Simulation summary

TaMnGa2 [Cmmm, No. 65] was studied in AM05, where its magnetic moment equals 0.66 μB/atom. Within GGA-PBE, MnFe2Co [C2/m, No. 12] (-2.4% uniaxial strain parallel to [100]) is found to have a magnetic moment of 2.03 μB/atom. HgMnTe2 [P-4m2, No. 115] was studied in GGA-PBE (remark: not the ground state), where its magnetic moment equals 1.24 μB/atom. Within AM05, Heusler Ni2MnGe [Fm-3m] is found to have a magnetic moment of 0.98 μB/atom. CoCu3 [R-3m, No. 166] (-3% biaxial strain parallel to (11-20)) was studied in vdW-DF2, where its magnetic moment equals 0.40 μB/atom. tetrataenite (NiFe) was studied in GGA-PBEsol, where its magnetic moment equals 1.60 μB/atom. Measurements on Fe0.5Ni0.5 (alloy, Fm-3m) find a saturation moment per atom of 1.69 μB (experimental value quoted from Swartzendruber et al.). Within vdW-DF-cx, KLaNbRuO6 [F-43m] (+3% uniaxial strain along [111]) is found to have a magnetic moment of 0.00 μB/atom. Within GGA-PBE, Fe5CoNi4 [P2/m, No. 10] (+1% biaxial strain parallel to (001)) is found to have a magnetic moment of 1.71 μB/atom. Within GGA-PBEsol, Fe3ScC [Pm-3m, No. 221] (fixed Fe3AlC cell) is found to have a magnetic moment of 0.00 μB/atom. Within PW91, KLaFeBiO6 [F-43m, No. 216] is found to have a magnetic moment of 0.29 μB/atom. Within r2SCAN meta-GGA, La2CoNi7Zn2 [P-6m2, No. 187] is found to have a magnetic moment of 0.18 μB/atom. Within GGA-PBEsol, MgMnTe2 [P-3m1, No. 164] (remark: not the ground state) is found to have a magnetic moment of 1.23 μB/atom. Within DFT-LDA, CsMnBi [P4/nmm, No. 129] is found to have a magnetic moment of 0.00 μB/atom. Within LAK, MnTiO4 [Cmmm, No. 65] is found to have a magnetic moment of 0.00 μB/atom. Within AM05, Mn2SeTe [P-6m2, No. 187] (-1.2% uniaxial strain parallel to [0001]) is found to have a magnetic moment of 0.00 μB/atom. Within DFT-LDA, ferrous orthosilicate spinel is found to have a magnetic moment of 1.14 μB/atom. SnVS2Se2 [P-3m1, No. 164] was studied in PBE+D3(BJ), where its magnetic moment equals 0.17 μB/atom. manganese monosulfide [P6_3/mmc, No. 194] was studied in GGA-PBE, where its magnetic moment equals 0.00 μB/atom. Within GGA-PBEsol, Sr2FeVO6 [P4/mmm] (at 8 GPa) is found to have a magnetic moment of 0.28 μB/atom. PtReS3Se [P3m1, No. 156] was studied in r2SCAN+rVV10, where its magnetic moment equals 0.15 μB/atom. chromium mononitride [P-6m2, No. 187] (fixed WN cell) was studied in r2SCAN+rVV10, where its magnetic moment equals 0.51 μB/atom. KFeSiO4 [Pna2_1, No. 33] was studied in r2SCAN meta-GGA, where its magnetic moment equals 0.00 μB/atom. Within r2SCAN meta-GGA, RbK2MnO3 [C2/m, No. 12] is found to have a magnetic moment of 0.00 μB/atom. Within PBE+U, Ba3MnNiO6 [C2/c, No. 15] is found to have a magnetic moment of 0.46 μB/atom.